Ga5InN6 in Cm, +2% strain applied along the [001] axis | DFT (r2SCAN) | maximum distance from N to its first-shell neighbors: 2.161 Å | avg. transverse strain εT: -0.397 %
NbN in Fm-3m | DFT (r2SCAN) | average volume per atom: 10.7 A^3/atom [measured: volume = 10.52 Å³/atom (diffraction)]